First-principles data

Compound  Symmetry  Case  lab value  Method  V/N [Å3/atom]
ZnCo₂Nb  Fm-3m  -  -  TM  13
PbNa₂GeCl₆  R3  -  -  GGA-PBEsol  27
Sc₃YC₂Se₂  P3m1  -  -  SevenNet-0 (machine-learned potential)  17
AgLa₅  P4/mmm  ε_biax = +3% in the (110) plane  -  HSE  36
AuAgPt₂  P2/m  ε_biax = -1% in the (001) plane  -  EAM (force field)  15
Bi₃Ba₂  Immm  ε_biax = -2% in the (001) plane  unstrained Bi3Ba2 (Immm): volume 38.43 Å³/atom (293 K, diffraction)  r²SCAN  38
GaPdZr  P-6m2  -  -  HSE  17
W5Mo  P4/mmm  -  -  vdW-DF2  17